Computed values

When 4H-SiC in P63mc is calculated with DFT-LDA, the average volume per atom is 10.1 Å3/atom. Experimentally, SiC (R3m) has a volume of 10.36 Å³/atom (diffraction).
We ran PBE+D3(BJ) on VGaTe4 in P2/m, no. 10 (-1.5% uniaxial deformation along [001], cell otherwise fixed) and found that its magnetization M is 0.00 μ_B/atom.
When B2NP in P-6m2, no. 187 is calculated with rev-vdW-DF2, the lowest ω_opt(Γ) (< 0 if imaginary) is -229.1 1/cm.
When B1 cesium hydride is calculated with DFT-LDA, the electron band mass is 0.41 m₀.
We ran DFT (PBE) on wurtzite gallium arsenide and found that its theoretical bandgap is 0.15 eV. In the lab, GaAs (zincblende, F-43m) shows a band gap of 1.4 eV.
When Ni2Ir3Fe in P3m1, no. 156 is calculated with PET-OMat-S (machine-learned potential) (remark: without LO-TO splitting), the highest Γ-point phonon frequency is 304 1/cm.
We ran DFT (PBE) on zinc-blende HgSe in F-43m and found that its B_0 is 42 GPa. Measurements on HgSe (F-43m) find a bulk modulus of 50 GPa.
When L21 SnCuRh2 is calculated with DFT (PBEsol), the lowest ω_opt(Γ) (< 0 if imaginary) is 164.9 1/cm.
When Bi2Te2S in R-3m, no. 166 (ε_biax = +2.4% in the (0001) plane) is calculated with PET-OMAD-S+D3(BJ) (machine-learned potential), the E_strained − E_unstrained is 6.128 meV atom⁻¹ and the average of the two in-plane principal stresses (tension taken as positive) is 1.289 GPa.
We ran DFT (PBEsol) on ordered LuIn0.5Ga0.5Se3 in P-3m1, no. 164 and found that its theoretical bandgap is 0.00 eV.
We ran PBE+D3(BJ) on CdCaBr4 in P2/m, no. 10 (-1.5% strain applied along the [001] axis) and found that its largest Ca–ligand distance in the first coordination shell is 2.878 angstrom and its average transverse strain is 0.455 %.
We ran DFT (PBEsol) on rhombohedral barium titanate in R3m, no. 160 (-1.5% strain applied along the [0001] axis) and found that its average volume per atom is 12.7 Å3/atom. In the lab, unstrained BaTiO3 (R3m) shows a volume of 12.85 Å³/atom (diffraction).
We ran DFT (PBEsol) on Pt in Fm-3m (+1.6% biaxial strain in the (001) plane, other dimensions held) and found that its average nearest-neighbour interatomic distance is 2.793 angstrom, its shortest Pt–X distance (X in the first shell) is 2.793 angstrom and its largest Pt–ligand distance in the first coordination shell is 2.815 angstrom.
We ran rev-vdW-DF2 on Mn2Sb2Te5 in P-3m1, no. 164 (FM spin arrangement) and found that its lattice parameter along the a axis is 4.188 angstrom, its unit cell dimension c is 16.96 angstrom, its crystal density is 6.391 g cm⁻³ and its average nearest-neighbour interatomic distance is 2.928 angstrom.
We ran DFT (PBE) on Ga2Mn15Pr2 in R-3m, no. 166 and found that its lattice parameter along the a axis is 8.765 angstrom and its unit cell dimension c is 11.98 angstrom.
When ordered Ge0.75Si0.25 in P-4m2, no. 115 (-1.5% strain applied along the [100] axis) is calculated with DFT (PBE), the lowest ω_opt(Γ) (< 0 if imaginary) is 84.75 1/cm.
We ran MACE-MPA-0 (machine-learned potential) on ordered Sc3Mg0.5Cd0.5C in Fm-3m, no. 225 (ε_biax = +1.5% in the (001) plane) and found that its average volume per atom is 19.4 Å3/atom.
When SnGe4Si in P21, no. 4 is calculated with r2SCAN meta-GGA, the theoretical direct band gap is 0.239 eV.
We ran r2SCAN meta-GGA on AlCuCo in Imma, no. 74 (under 12 GPa pressure) and found that its magnetization M is 0.36 μ_B/atom.
We ran DFT (PBEsol) on CoSnPF in P4/mmm, no. 123 and found that its B_0 is 80 GPa.
When ordered PbSe0.4Te0.6 in C2/m, no. 12 (ε_biax = -0.5% in the (001) plane) is calculated with r2SCAN meta-GGA (remark: doubtful), the electron band mass is 0.16 m₀.
When WVTaN3 in Amm2, no. 38 (-2.4% strain applied along the [001] axis) is calculated with PET-OMat-S (machine-learned potential), the average volume per atom is 9.9 Å3/atom.
When Li2PbNSb in P4/mmm is calculated with PET-OMAD-S (machine-learned potential), the lowest ω_opt(Γ) (< 0 if imaginary) is -28.79 1/cm.
When barium iron niobate in P4/mmm, no. 123 (ε_biax = -3% in the (001) plane) is calculated with revTPSS (remark: not the ground state), the N(E) within ~0.2 eV of E_F is 0.209 states/eV per atom, the near-E_F spin polarization is -44.34 % and the maximum spin magnetic moment on a single atom is 3.226 μ_B.